Simulation summary

r²SCAN predicts that PdNiCu (I4mm, #107) has an average DOS within approximately ±0.2 eV of the Fermi level of 1.091 states/eV per atom, an average Fermi velocity of 2.977 10⁵ m/s, a spin polarization near EF of -68.12 % and a maximum atom-resolved spin moment of 0.737 Bohr magnetons.
PBEsol gives the (001) surface of MnAsSe (P21/c) (10.7 Å film) an avg. NN distance rNN of 2.295 Å, a distance between the top and bottom atomic planes of the slab of 9.020 Å and a shortest interatomic distance of 2.237 Å.
PBEsol predicts that Nb2NiAl3 (P63/mmc, #194) has a volume of 14.6 A^3/atom.
r²SCAN predicts that the (11-20) surface plane of NiCuSb2 (P-3m1, #164) (8.1 Å thin film) has an avg. NN distance rNN of 2.513 Å, a distance between the top and bottom atomic planes of the slab of 6.096 Å and a shortest interatomic distance of 2.473 Å.
r²SCAN gives MgZr9In2 (P4/mmm, #123) an a-axis lattice constant of 4.472 Å and a cell length c of 13.40 Å.
HSE06 predicts that Hf_Zr in Zr2N2Te (P-3m1, #164) (1 out of 12) (remark: doubtful: it includes the strain energy of another functional's geometry) has a substitution energy E_sub of 0.07 eV.
PBEsol+DMFT gives Ba3NiRu2Ir3Sb6 (F222, #22) a maximum long-time d-shell magnetic moment in the paramagnetic phase of 0.150 Bohr magnetons, a largest instantaneous d-shell magnetic moment of 1.460 Bohr magnetons and a mass enhancement factor of 1.100.
r²SCAN gives Cu2HgIn2S5 (Cm, #8) an a-axis lattice constant of 20.69 Å, a b lattice parameter of 3.967 Å, a cell length c of 5.593 Å, a density of 5.385 g/cm3, an avg. NN distance rNN of 2.359 Å and a lattice angle β of the conventional cell of 105.4 °.
HSE06 gives the (001) surface plane of Fe8Sn (I4/mmm, #139) (7.1 Å thin film) a magnetization M of 2.66 μ_B/atom.
MACE-MPA-0 (machine-learned potential) gives neutral V_P (site 6 of 7) in ordered Ga0.875Al0.125P0.875As0.125 (Cm, #8) (supercell size: 32 atoms, reference: pure elements) a formation energy of 2.68 eV.
r²SCAN predicts that CdIn8 (I4/mmm, #139) has a formation enthalpy of 0.01 eV/atom.
SevenNet-l3i5 (machine-learned potential) predicts that Mg3HfTiMnN6 (C2, #5) has an incompressibility of 183 GPa.
r²SCAN predicts that N substituting for O (site 1 of 4) in CuZnP2O7 (C2) (1 in 28) has an a-axis lattice constant of 6.743 Å, a b lattice parameter of 8.197 Å, a cell length c of 4.556 Å, a doped-site bond distance d_avg, averaged over the 2 nearest neighbours of 1.608 Å and a ΔV/V (per-atom volumes) of 0.424 %.
PBEsol gives the (001) surface plane of IrBiTe (P213, #198) (13.0 Å thin film) a surface energy per unit area of 1.00 J/m^2.
PBEsol predicts that In_Ag in AgCuAu2Sn2 (C2/m, #12) (1 out of 6) has an average DOS within approximately ±0.4 eV of the Fermi level of 0.321 states/eV per atom.
PBEsol predicts that Sr8Cu7Pd (Pmm2, #25) (intermediate pair configuration) has an average DOS within approximately ±0.4 eV of the Fermi level of 0.597 states/eV per atom.
r2SCAN+rVV10 predicts that the (11-20) surface plane of Fe2Co3Ni2 (R3m, #160) (4.9 Å thin film) has a work function Φ of 4.37 eV.
HSE06 predicts that the (10-10) surface plane of Sr2Pt3Zn6 (P-62m, #189) (6.7 Å thin film) (remark: doubtful) has an average DOS within approximately ±0.2 eV of the Fermi level of 0.352 states/eV per atom.
r²SCAN gives neutral Y_i in YCu3Al2 (P6/mmm, #191) (54 atoms/cell) an average DOS within approximately ±0.4 eV of the Fermi level of 0.429 states/eV per atom.
r²SCAN gives As_Si in CaAl2Si2 (P63/mmc, #194) (1 out of 12) a substitution energy E_sub of -1.05 eV.
r²SCAN predicts that SrMgAu2Ga2 (P-3m1, #164) (remark: doubtful) has an average DOS within approximately ±0.4 eV of the Fermi level of 0.367 states/eV per atom.
HSE06 gives Ta_Pt (site 1 of 2) in D0c Pt3Al (1 out of 24) a substitution energy E_sub of -0.70 eV.
PBEsol gives neutral V_O (next to 2 B) in Ba2PbB6O12 (R-3, #148) (supercell size: 42 atoms, reference: pure elements) a formation energy of 5.53 eV.
r²SCAN gives a (001) film of Sr2PdIn2 (film thickness ~11 Å, plane indexed on the ordered lattice) an average DOS within approximately ±0.2 eV of the Fermi level of 0.734 states/eV per atom.
r²SCAN predicts that a neutral Si-on-Sn antisite in SnSi5CGe5 (Pmm2) (48-atom cell) has an average DOS within approximately ±0.4 eV of the Fermi level of 0.086 states/eV per atom.
PBEsol gives BaSrAgSbO6 (I-4, #82) a polycrystalline transverse sound velocity of 2.368 km/s and an elastic-constant Debye temperature TD of 330.2 K.
WC gives the (010) surface plane of OsBiSe (P21/c, #14) (6.4 Å thin film) (remark: doubtful: it includes the strain energy of another functional's geometry) a surface energy per unit area of 1.04 J/m^2.
PBEsol predicts that Mg2Ac4Ni2O11N (Pm, #6) (far configuration) (remark: doubtful: the reference from which the result counts may be unsound) has a pairwise interaction energy ΔE_int (positive = repulsive) of -0.084 eV.
TPSS gives ordered W0.5Mo0.5SSe (P3m1, #156) a theoretical widest gap in the density of states around EF of 0.845 eV and a theoretical highest occupied to lowest unoccupied eigenvalue gap of 0.845 eV. In the lab, W0.5Mo0.5SSe (alloy, P63/mmc) shows an optical gap of 1.74 eV (nanostructure, UV-Vis absorbance).
r2SCAN+rVV10 gives Ti2CrCN2 (Immm) an average DOS within approximately ±0.2 eV of the Fermi level of 0.215 states/eV per atom, a spin polarization near EF of -35.26 % and a maximum atom-resolved spin moment of 2.307 Bohr magnetons.
r²SCAN predicts that Mn2FeAl (P4mm, #99) (remark: doubtful) has an a-axis lattice constant of 2.683 Å and a cell length c of 7.166 Å.
mBEEF gives a neutral Zr-on-Hf antisite in Hf2ZrC2N (P-3m1) (24-atom cell, from the pure elements) (remark: doubtful: it includes the strain energy of another functional's geometry) a formation energy of 0.06 eV.